DFT results

SevenNet-l3i5 (machine-learned potential) run on orthorhombic ZrSi2O6 (C222, no. 21) finished: atomic volume = 17.6 Å³/atom
PBE run on monoclinic PtCo (C2/m, no. 12) finished: atomic volume = 13.5 Å³/atom [measured: PtCo (P4/mmm): volume 13.34 Å³/atom (diffraction)]
SevenNet-0 (machine-learned potential) run on trigonal ordered Sc0.5Al0.5N (P3m1, no. 156), at 4 GPa finished: atomic volume = 12.2 Å³/atom
LDA run on cubic NbC (F-43m, no. 216) finished: atomic volume = 13.7 Å³/atom [measured: NbC (Fm-3m): volume 11.16 Å³/atom (diffraction)]
EAM (force field) run on Fe3Co7 (Amm2), -1% biaxial strain in the (001) plane finished: atomic volume = 11.1 Å³/atom
revPBE run on CsCl-type MgAg finished: atomic volume = 19.1 Å³/atom [measured: volume 17.64 Å³/atom (diffraction)]
r²SCAN run on trigonal Ti3Ta5C4 (P3m1, no. 156), -1% biaxial strain in the (0001) plane finished: atomic volume = 13.3 Å³/atom
PET-MAD-S 1.6 (machine-learned potential) run on RbScTi2O6 (I-42m), at 2.5 GPa finished: atomic volume = 11.1 Å³/atom
PBE run on CuAu-I ordered InGaAs2 (P-4m2) finished: atomic volume = 26.7 Å³/atom
PET-OMat-S+D3(BJ) (machine-learned potential) run on tetragonal ordered CuGa0.5Al0.5Te2 (I-4, no. 82) finished: atomic volume = 26.9 Å³/atom
RPBE run on wurtzite InSb (P63mc) finished: atomic volume = 37.9 Å³/atom [measured: InSb (F-43m): volume 33.98 Å³/atom (diffraction)]
PBEsol run on trigonal Ga2NP (P3m1, no. 156), -1.5% biaxial strain in the (0001) plane finished: atomic volume = 15.2 Å³/atom
PBE run on VTaC2 (R-3m), +0.75% uniaxial strain along [0001] finished: atomic volume = 10.2 Å³/atom
PBEsol run on BaPbHfZrO6 (Pmmm) finished: atomic volume = 14.3 Å³/atom
LDA run on rhombohedral Ni3In2PBr (R3m, no. 160), +2% biaxial strain in the (0001) plane finished: atomic volume = 16.2 Å³/atom
r²SCAN run on cubic LuYOsZn (F-43m, no. 216) finished: atomic volume = 20.0 Å³/atom
PET-MAD-S 1.6+D3(BJ) (machine-learned potential) run on monoclinic ordered Ta0.75Nb0.25As0.75P0.25 (C2, no. 5) finished: atomic volume = 16.7 Å³/atom
PET-OMAD-S (machine-learned potential) run on NbW2Mo2Si10 (Fmmm) finished: atomic volume = 13.5 Å³/atom
r²SCAN run on trigonal V3W4N7 (P3m1, no. 156), +0.8% uniaxial strain along [0001] finished: atomic volume = 9.5 Å³/atom
r²SCAN run on monoclinic HfZr2N3 (P2/m, no. 10), +0.75% biaxial strain in the (001) plane finished: atomic volume = 12.0 Å³/atom
MACE-MPA-0 (machine-learned potential) run on MgZnO2 (P-6m2) finished: atomic volume = 11.5 Å³/atom
MACE-MPA-0 (machine-learned potential) run on AlNbO4 (P-4m2), at 2 GPa finished: atomic volume = 10.1 Å³/atom
AM05 run on TaMo3 (P2/m) finished: atomic volume = 15.8 Å³/atom
LDA run on monoclinic Ti2NiCu (P21/m, no. 11), +0.75% uniaxial strain along [001] finished: atomic volume = 13.0 Å³/atom
PET-MAD-S 1.6 (machine-learned potential) run on rhombohedral Sr2NI (R-3m, no. 166) finished: atomic volume = 27.0 Å³/atom [measured: volume 26.69 Å³/atom (150 K, diffraction)]
PET-MAD-S 1.6 (machine-learned potential) run on monoclinic Ti3PdSi4 (Pm, no. 6), +2% biaxial strain in the (001) plane finished: atomic volume = 15.1 Å³/atom
PBEsol run on orthorhombic CoFe (Cmmm, no. 65) finished: atomic volume = 10.9 Å³/atom [measured: CoFe (Pm-3m): volume 11.66 Å³/atom (diffraction)]
PBE+D3(BJ) run on hexagonal SbVS4 (P63/mmc, no. 194), spins ferromagnetic finished: atomic volume = 19.3 Å³/atom
r²SCAN+rVV10 run on hexagonal MoVS2Te2 (P-6m2, no. 187) finished: atomic volume = 21.5 Å³/atom
PBEsol run on orthorhombic SrTiO3 (Amm2, no. 38), +2% biaxial strain in the (010) plane finished: atomic volume = 12.2 Å³/atom [measured: unstrained SrTiO3 (Pm-3m): volume 11.85 Å³/atom (diffraction)]
TPSS run on orthorhombic Ti2NbGe6 (C222, no. 21), -3% biaxial strain in the (010) plane finished: atomic volume = 15.2 Å³/atom
PET-OMAD-S (machine-learned potential) run on trigonal ordered K1.5Na0.5SO4 (P-3m1, no. 164), -1.2% biaxial strain in the (10-10) plane finished: atomic volume = 14.3 Å³/atom [measured: unstrained K1.5Na0.5SO4 (P-3m1): volume 14.59 Å³/atom (diffraction)]